DFT results

DFT-PBE gives cubic FeNi (space group Pm3̄m) a cell volume per atom of 12 Å^3/atom. As measured, FeNi (P4/mmm) has a volume of 11.49 Å³/atom (diffraction).
DFT-PBEsol gives rhombohedral ordered ScAl₀.₅Ga₀.₅O₃ (space group R3) (-1.2% (0001) biaxial strain) a cell volume per atom of 10 Å^3/atom.
DFT-PBEsol predicts that Li2TaAsO6 (space group R-3) has a cell volume per atom of 10 Å^3/atom.
MACE-MPA-0 (machine-learned potential) gives cubic Mo₂NbTi (space group Fm3̄m) a cell volume per atom of 17 Å^3/atom.